[r²SCANh] hexagonal gallium monosulfide: unit cell dimension a = 3.589 Å, lattice parameter c = 16.121 Å [measured: a = 3.585, c = 15.5 Å (diffraction)]
[DFT-r2SCAN] hexagonal YAlO3 [P63/mmc]: unit cell dimension a = 3.455 Å, lattice parameter c = 11.371 Å [measured: a = 3.68, c = 10.52 Å ((1,0)-type)]
[r²SCAN+rVV10] tetragonal Eu1 Ge3 Ir1 [I4mm]: unit cell dimension a = 4.406 Å, lattice parameter c = 10.018 Å [measured: a = 4.43, c = 10.041 Å (tetragonal BaNiSn3-type, powder XRD)]
[vdW-DF-cx] cubic Ce1 P12 Ru4 [Im-3]: unit cell dimension a = 8.037 Å [measured: a = 8.038 Å (filled skutterudite)]
[vdW-DF2] tetragonal Cl1 Na3 O4 W1 [P4/nmm]: unit cell dimension a = 7.585 Å, lattice parameter c = 5.394 Å [measured: a = 7.518, c = 5.36 Å (293 K, diffraction)]
[vdW-DF3-opt2] ammonium chloride phase III: unit cell dimension a = 3.801 Å
[r²SCAN-L] tetragonal sodium tetrathioantimonate: unit cell dimension a = 7.084 Å, lattice parameter c = 7.291 Å [measured: a = 7.16, c = 7.291 Å (tetragonal, powder, structural analysis from earlier work)]
[BLYP] monoclinic O12 Rb2 Se4 Zn3 [P2_1/c]: unit cell dimension a = 14.563 Å, b-axis length = 7.471 Å, lattice parameter c = 15.506 Å, beta = 94.94 °
[r²SCAN+D3] C14 ScOs2: unit cell dimension a = 5.168 Å, lattice parameter c = 8.480 Å [measured: a = 5.179, c = 8.484 Å (hexagonal Laves C14, MgZn2-type, 300 K, powder XRD)]
[DFT-PBE] hexagonal Ba4 Cl2 Ge3 S9 [P6_3]: unit cell dimension a = 9.991 Å, lattice parameter c = 12.224 Å [measured: a = 9.82, c = 12.054 Å (hexagonal)]
[DFT-PBE] PtS [P42/mmc]: unit cell dimension a = 3.531 Å, lattice parameter c = 6.112 Å [measured: a = 3.47, c = 6.11 Å (X-ray powder diffraction)]
[RPBE] cubic cerium hexaboride [Pm-3m]: unit cell dimension a = 4.147 Å [measured: a = 4.141 Å (cubic hexaboride)]